crystal & space group & system & functional & remark & result & experiment \\
\hline
K$_2$NiPbN$_6$O$_{12}$ & Fm$\bar{3}$ & - & r2SCAN+rVV10 & - & computed largest energy gap near the Fermi level 1.538 eV; computed E$_{gap}$ (HOMO-LUMO) 1.538 eV & - \\
LiNbO2 & P63/mmc & Ir substituting for Li, 12.5% Ir & r2SCAN+SOC & - & computed largest energy gap near the Fermi level 1.133 eV; computed E$_{gap}$ (HOMO-LUMO) 1.133 eV & - \\
Ba$_3$InS$_4$Cl & I4/mcm & neutral interstitial oxygen atom ($\mathrm{O_{i}}$), cell size N$_{atoms}$ = 36 & r²SCAN & - & computed largest energy gap near the Fermi level 3.235 eV; computed E$_{gap}$ (HOMO-LUMO) 3.235 eV & - \\
BaSr2Mn2Si4O14 & C2 & - & HSE06 & - & computed largest energy gap near the Fermi level 3.638 eV; computed E$_{gap}$ (HOMO-LUMO) 3.638 eV; largest single-site spin moment (m$_{max}$) 3.484 Bohr magnetons & - \\
wurtzite-derived Zn$_2$PN$_3$ & - & substitutional tin on the phosphorus site ($\mathrm{Sn_{P}}$), 1-in-6 replacement & r2SCAN+D3(BJ)-ATM & - & computed largest energy gap near the Fermi level 2.627 eV; computed E$_{gap}$ (HOMO-LUMO) 0.000 eV & undoped Zn2PN3 (Cmc21): band gap 3.8 eV (powder, 295 K, diffuse reflectance) \\
SrBiNO5 & P1 & neutral O vacancy (site 5 of 6), 32-atom cell & r²SCAN & doubtful & computed largest energy gap near the Fermi level 1.402 eV & - \\
LaScGeO$_5$ & C2/c & substitutional yttrium on the lanthanum site ($\mathrm{Y_{La}}$), 1-in-4 replacement & DD-r2SCANH & - & computed largest energy gap near the Fermi level 6.830 eV; computed E$_{gap}$ (HOMO-LUMO) 6.830 eV & - \\
LiAs & P21/c & neutral H interstitial, 32-atom cell & LDA & - & computed largest energy gap near the Fermi level 0.201 eV; computed E$_{gap}$ (HOMO-LUMO) 0.000 eV & - \\